Simulation summary

BaCuFeLuO$_5$ (space group P4mm) (+0.75% uniaxial strain along [110]) was studied in r2SCAN (remark: not the ground state), where its mean transverse strain equals -0.258 %. Within r2SCAN, Cd4SeTeS2 (space group Amm2) is found to have a lattice constant a of 4.332 Å, a lattice constant b of 8.661 Å, a lattice constant c of 12.19 Å, a density of 5.230 g/cm³, a mean distance to the nearest neighbour of 2.607 Å and a shortest distance from Se to its first shell of neighbours of 2.662 Å. Within PBEsol, F$_6$OsSr (space group R$\bar{3}$) is found to have a net magnetic moment of 0.25 μB/atom. Within r2SCAN, AgGdMg$_2$ (space group I4/mmm) (at 1.5 GPa) is found to have a volume of 21.3 Å³/atom. Within r2SCAN+rVV10, AgFeO$_4$ (space group I$\bar{4}$) is found to have a net magnetic moment of 0.18 μB/atom. Gd$_2$O$_7$Ti$_2$ (space group C2/m) was studied in CHGNet 0.3.0 (machine-learned potential), where its lowest optical phonon at the zone centre (negative if imaginary) equals 68.88 cm⁻¹. AuHgSc (space group P$\bar{6}$2m) was studied in r2SCAN, where its formation energy equals -0.59 eV/atom. Sn2Pb3Se3Te2 (space group R-3m) was studied in mBEEF, where its calculated smallest direct gap equals 0.358 eV. La$_2$RbSe$_4$Tl (space group P$\bar{6}$m2) was studied in r2SCAN, where its formation energy equals -1.88 eV/atom. Within r2SCAN, Ta2Pd2AlIn (space group P-4m2) is found to have a bulk modulus of 160 GPa. GeS$_2$ (space group P4$_2$/nmc) (+2% uniaxial strain along [001]) was studied in rVV10, where its energy relative to the unstrained cell equals 0.590 meV/atom and its uniaxial stress, positive in tension equals 0.511 GPa. Within MS-PBEl, Ga$_5$SnSr$_5$ (space group P$\bar{6}$m2) is found to have a density of states within about 0.4 eV of the Fermi level of 0.353 states/eV per atom. La$_2$NiSe$_4$ (space group Fmmm) was studied in r2SCAN, where its largest spin moment on one atom equals 1.082 μB. AlCdHfPd (space group F$\bar{4}$3m) was studied in r2SCAN, where its calculated band gap equals 0.00 eV. Fe4Co3 (space group I4/mmm) was studied in SevenNet-0 (machine-learned potential), where its lowest optical phonon at the zone centre (negative if imaginary) equals 92.52 cm⁻¹. anatase-type O$_2$Sn was studied in vdW-DF-cx, where its calculated band gap equals 1.72 eV. In the lab, O2Sn (phase not stated) shows a band gap of 3.5 eV (before swift heavy ion irradiation). MnZnF4 (space group Pnc2) was studied in r2SCAN+rVV10 (remark: not the ground state), where its mean electron effective mass equals 0.47 m_e. TiSnSe (space group P4/nmm) was studied in BEEF-vdW, where its formation energy equals -0.44 eV/atom. Within MACE-MPA-0 (machine-learned potential), Fe2Ni9Sn (space group P4/mmm) (remark: without LO-TO splitting) is found to have a highest zone-center phonon frequency of 260 cm-1. Within rVV10, Zr4SSe6Te (space group P3m1) (remark: without LO-TO splitting) is found to have a highest zone-center phonon frequency of 289 cm-1. Cd$_3$MgSe$_5$Sn (space group R3m) was studied in r2SCAN, where its density of states within about 0.2 eV of the Fermi level equals 0.065 states/eV per atom. Within r2SCAN, Pb$_3$Te$_5$Zn$_2$ (space group R$\bar{3}$m) is found to have a volume of 30.0 Å³/atom. HfO$_6$SnZn$_2$ (space group R3) was studied in vdW-DF (remark: doubtful), where its hole mass (harmonic mean over directions) equals 5.573 m_e. Within r2SCAN, ordered HfTa$_{0.5}$Nb$_{0.5}$S$_4$ (space group P3m1) is found to have a density of states within about 0.4 eV of the Fermi level of 0.338 states/eV per atom. Sb2Al3PAs4 (space group Imm2) was studied in r2SCAN, where its volume equals 26.3 Å³/atom. Within MEAM (force field), Fe5Co2Ni (space group P4/mmm) is found to have a volume of 11.6 Å³/atom. Within rev-vdW-DF2, HoIS (space group Pmmn) is found to have a net magnetic moment of 1.33 μB/atom. A 2D form of ordered W$_{0.5}$Mo$_{0.5}$S$_{1.5}$Se$_{0.5}$ (-1% uniaxial strain in its plane, at right angles to a shortest lattice vector) was studied in revTPSS, where its mean electron effective mass equals 0.42 m_e. AsO$_3$Sc (space group R3m) was studied in HSE06, where its bulk modulus equals 93 GPa. Within HSE12s, ordered Ge$_{0.5}$Si$_{3.5}$C (space group Imm2) is found to have a density of states within about 0.2 eV of the Fermi level of 0.043 states/eV per atom. Within N12, ZrGa2-type Al$_2$Ti (+1.5% biaxial strain in the (100) plane) is found to have a volume of 15.8 Å³/atom. In the lab, unstrained Al2Ti (Cmmm) shows a volume of 16.09 Å³/atom (diffraction). Within HSE06, CsH (space group Pm$\bar{3}$m) (+3% biaxial strain in the (111) plane, other dimensions held) is found to have a calculated smallest direct gap of 3.585 eV. When CsH (Fm-3m) is measured, the band gap is 4.4 eV (at zero pressure).